The (100) surface of Si (C2/m) (10.4 Å film, hydrogen-capped) was studied in HSE06@PBE, where its theoretical direct band gap equals 1.786 eV. As measured, bulk Si (Fd-3m) has a smallest direct gap of 3.45 eV (low temperature).
Within HSE06+D4, the (112̄0) As1 Bi1 Ga1 In1 surface (R3m) (t_film = 6.6 Å) is found to have a theoretical direct band gap of 0.816 eV.
the (110) NaCl-type SrTe surface (t_film = 14.0 Å) was studied in PBE, where its theoretical direct band gap equals 1.575 eV. Experimentally, bulk SrTe (Fm-3m) has a smallest direct gap of 3.6 eV (optical spectroscopy).
Within PBE0@PBE, the (010) S1 Se1 Zn2 surface (Cm) (t_film = 7.8 Å) is found to have a theoretical direct band gap of 4.189 eV.
A slab model of the (112̄0) surface of Cd1 Ge1 N2 (~8 Å thick, indexed on the ordered crystal's axes, outermost Cd replaced by Hg) was studied in PBE, where its theoretical direct band gap equals 0.469 eV.
Within HSE06@PBE, a sheet of orthorhombic GeS (Pnma) (3 layers) is found to have a theoretical direct band gap of 2.002 eV. In experiments on bulk GeS (Pnma), the smallest direct gap is 1.6 eV (single crystal, room-temperature absorption).
Within HSE06@PBE, the (001) surface plane of low cristobalite (SiO₂) (t_film = 10.3 Å) is found to have a theoretical direct band gap of 5.754 eV. As measured, bulk SiO2 (P42/mnm) has an optical gap of 8.75 eV (single crystal, 290 K, optical absorption threshold).
Within HSE06, the (110) surface plane of aluminum arsenide AlAs (t_film = 8.1 Å) is found to have a theoretical direct band gap of 2.395 eV. When bulk AlAs (cubic, F-43m) is measured, the smallest direct gap is 2.95 eV.
Within rev-vdW-DF2, a two-dimensional crystal of lead titanium chloride PbTiCl₆ (R3) (2-layer slab) (remark: doubtful: the cells may differ in a second way, such as a distortion that only some of them made, so their differences needn't come from the stated change) is found to have a theoretical direct band gap of 1.967 eV.
Within HSE06@PBE, BaMgC2O6 (R-3m) is found to have a theoretical direct band gap of 6.258 eV.
Within PBE+D3(BJ), a two-dimensional crystal of Bi1 Sb1 Te3 (Cm) (number of layers: 1) is found to have a theoretical direct band gap of 0.531 eV.
the (112̄0) wurtzite GaAs surface (P6₃mc) (t_film = 12.0 Å) was studied in HSE06@PBE, where its theoretical direct band gap equals 1.801 eV. Experimentally, bulk GaAs (cubic, F-43m) has a band gap of 1.42 eV (direct).
Within HSE06, a two-dimensional crystal of rhombohedral BN (2-layer slab) is found to have a theoretical direct band gap of 5.950 eV. Measurements on BN (hexagonal (h-BN), P63/mmc) find a smallest direct gap of 6.45 eV (film, doped, 300 K, photocurrent excitation spectroscopy).
Within r2SCAN+rVV10, 3R-MoTe2 (R3m) is found to have a theoretical direct band gap of 1.151 eV. Experimentally, MoTe2 (P63/mmc) has a smallest direct gap of 1.06 eV (roughly, as the A exciton's energy, at an unstated temperature, by spectroscopic ellipsometry, on exfoliated multilayer flakes).
the (112̄0) Al2 As3 Ga2 Sb1 surface (R3m) (t_film = 8.2 Å) was studied in PBEsol, where its theoretical direct band gap equals 1.194 eV.
Within vdW-DF-cx, Al1 O4 P1 (P2₁) is found to have a theoretical direct band gap of 5.452 eV.